First-principles data

Formula, Space group, System, Method, Remark, Result, experimental value
triclinic MnC18N5H16O4, "P-1, triclinic", +3% axial strain in the [001] direction, r²SCAN, doubtful, hole mass (harmonic mean over directions) 1.464 m_e, -
monoclinic molybdenum manganese fluoride MoMnF5, "C2/c, monoclinic", -, vdW-DF-C09, -, hole mass (harmonic mean over directions) 3.534 m_e; largest spin moment on one atom 4.551 μB, -
monoclinic magnesium cadmium zinc selenide MgCd3Zn2Se6, "Cm, monoclinic", (001)-plane biaxial strain: -0.5%, AK13, -, hole mass (harmonic mean over directions) 0.573 m_e, -
orthorhombic GeS, -, under +5.4% shear between [010] and [001], HLE16, -, hole mass (harmonic mean over directions) 1.214 m_e; median energy of the optical transitions 4.699 eV, "unstrained GeS (orthorhombic layered, Pnma): hole mass 2.44 m_e (along c, 77 K, ARPES)"
orthorhombic Au3NbS2Se2, "Cmm2, orthorhombic", -, MN12-L, -, hole mass (harmonic mean over directions) 0.419 m_e, -
α-CF4, -, P = 0.5 GPa, DFT-LDA, doubtful, hole mass (harmonic mean over directions) 6.793 m_e, -
alpha-AgGaO2, R-3m, +1.5% biaxial strain in the (0001) plane, GLLB-SC, doubtful, hole mass (harmonic mean over directions) 1.119 m_e, -
orthorhombic RbKC2O2, "Cmcm, orthorhombic", -1.5% axial strain in the [010] direction, TASK, doubtful, hole mass (harmonic mean over directions) 3.219 m_e, -
tetragonal cesium manganese fluoride Cs2MnF5, "P4/mmm, tetragonal", -, GGA-PBEsol, not the ground state; doubtful: the gap is so narrow that the bands may be inverted, hole mass (harmonic mean over directions) 1.629 m_e, -
orthorhombic magnesium mercury zinc telluride MgHg4Zn2Te7, "Imm2, orthorhombic", -, r²SCAN, -, hole mass (harmonic mean over directions) 0.107 m_e, -
rhombohedral silver zirconium fluoride Ag3ZrF7, "R3m, rhombohedral", -, GGA-PBEsol, doubtful, hole mass (harmonic mean over directions) 8.039 m_e, -
LiNbO3-type ZnSnO3, R3c, "+1.5% biaxial strain in the (11-20) plane, other dimensions held", BEEF-vdW, doubtful, hole mass (harmonic mean over directions) 2.897 m_e, -
orthorhombic C5H10CdN4O4S2, "P212121, orthorhombic", -, PBEsol+D3(BJ), doubtful, hole mass (harmonic mean over directions) 6.088 m_e, -
C24H20Si, P-421c, -, r2SCAN+D3(BJ), -, hole mass (harmonic mean over directions) 2.661 m_e, -
triclinic C6H14N2O10, "P-1, triclinic", -, r2SCAN+D3(BJ), doubtful, hole mass (harmonic mean over directions) 2.673 m_e, -
PbTi2SnO6, Amm2, -, r²SCAN, -, hole mass (harmonic mean over directions) 0.598 m_e, -
tetragonal CS2, "P42/mnm, tetragonal", -, rVV10, doubtful, hole mass (harmonic mean over directions) 1.033 m_e, -
orthorhombic ordered GeSe0.5Te0.5, "Pmn21, orthorhombic", (010)-plane biaxial strain: +1.2%, r2SCAN+rVV10, -, "hole mass (harmonic mean over directions) 0.248 m_e; energy relative to the unstrained cell 1.705 meV/atom; mean in-plane stress, positive in tension 0.929 GPa", -
trigonal lithium silver fluoride Li2AgF3, "P-3m1, trigonal", P = 6 GPa, r²SCAN, doubtful, hole mass (harmonic mean over directions) 2.732 m_e, -
monoclinic Ca5MgTe5S, "Cm, monoclinic", -, r2SCAN+rVV10, -, hole mass (harmonic mean over directions) 0.430 m_e, -
orthorhombic Sr2B2O5, "Immm, orthorhombic", -, mBEEF, -, hole mass (harmonic mean over directions) 1.796 m_e, -
monoclinic magnesium cadmium zinc selenide Mg3Cd2Zn3Se8, "Cm, monoclinic", P = 12 GPa, r²SCAN, -, hole mass (harmonic mean over directions) 0.459 m_e, -
cubic strontium zirconium tin oxide Sr2ZrSnO6, "Fm-3m, cubic", -, mTASK, doubtful, hole mass (harmonic mean over directions) 1.264 m_e, -
monoclinic Sn2HgC3N6, "C2/m, monoclinic", -, GGA-PBEsol, -, hole mass (harmonic mean over directions) 0.740 m_e, -